DFT results

We ran PBE on As1 Ge1 Mg1 N1 [P3m1, trigonal] (remark: doubtful) and found that its conduction-band effective mass is 0.12 mₑ.
When Ba2 Ga1 O6 Sb1 [P4/mmm, tetragonal] is calculated with PBEsol, the bulk modulus B is 143 GPa.
We ran r²SCAN+rVV10 on Mo2 Se3 Te5 W2 [Pm, monoclinic] and found that its DOS within ~0.4 eV of E_F is 0.250 states/eV per atom.
When Hg5ZnP2BiAs [Amm2] is calculated with PBEsol (remark: doubtful), the V/N is 24.7 Å³/atom.
We ran LDA on C2 Si1 Sn1 [P-6m2, hexagonal] and found that its bulk modulus B is 85 GPa.
We ran PBE+U on Ba1 Cr3 O7 [Pmmn, orthorhombic] and found that its net magnetic moment μ is 0.55 μB per atom.
We ran r2SCAN on Li2NbVF6 [R3] (+2.25% shear strain between [0001] and [11-20]) (remark: doubtful) and found that its hole conductivity effective mass (directional harmonic mean) is 3.084 mₑ.
We ran PBE on Sc2CoZrO6 [Fm-3m] and found that its V/N is 11.5 Å³/atom.
We ran PBE on h-BN-type magnesium monoxide (-0.8% biaxial strain in the (11-20) plane) and found that its V/N is 11.2 Å³/atom. As measured, unstrained MgO (Fm-3m) has a volume of 9.34 Å³/atom (296 K, diffraction).
We ran PBE on Au1 Cu1 [Pmmn, orthorhombic] and found that its V/N is 15.1 Å³/atom. When Au1 Cu1 (P4/mmm) is measured, the volume is 14.39 Å³/atom (diffraction).
We ran PET-OMAD-S+D3(BJ) (machine-learned potential) on Br3 Cl3 Cs2 Pb2 [Cm, monoclinic] (+0.8% biaxial strain in the (100) plane) and found that its V/N is 37.0 Å³/atom.
When C2 Ge1 Sn1 Ta2 [P3m1, trigonal] (-0.5% biaxial strain in the (0001) plane) is calculated with LDA, the V/N is 16.3 Å³/atom.